First-principles data

Calculations on VPbS2 [P6_3/mmc] (-3% equibiaxial strain in (11-20)) with DFT-r2SCAN yield a lattice constant a of 3.217 Å, a lattice constant c of 16.84 Å, a density of 6.933 g/cm³, a mean distance to the nearest neighbour of 2.444 Å, a shortest distance from Pb to its first shell of neighbours of 2.810 Å and a longest distance from Pb to its first shell of neighbours of 3.330 Å.
In experiments on Ge (Fd-3m), the volume is 22.64 Å³/atom (298 K, diffraction). With DFT-PBE, we obtain for germanium-I a volume of 24.0 Å³ per atom.
With DFT-PBEsol, we obtain for Cd4Zn4S3Te5 [P3m1] a volume of 27.5 Å³ per atom.
Calculations on half-Heusler MgCuSn with DFT-PBEsol yield a formation energy of -0.21 eV per atom.
With DFT-PBE, we obtain for In7AlP2As6 [Pm] (at 4 GPa) (remark: doubtful: the gap is so narrow that the bands may be inverted) a hole mass (harmonic mean over directions) of 0.053 m_e.
Calculations on Ga5AlP4As2 [Cm] with DFT-PBEsol yield a volume of 21.0 Å³ per atom.
With PBE+D3(BJ), we obtain for PbSnP2 [R3m] a density of 5.279 g/cm³, a mean distance to the nearest neighbour of 2.561 Å, a lattice constant a of 4.019 Å, a lattice constant c of 26.16 Å and a mean distance from the P site to its first shell of neighbours of 2.614 Å.
Calculations on Cd2Sc2InGaO8 [C2/m] with rev-vdW-DF2 yield a mean electron effective mass of 0.25 electron masses.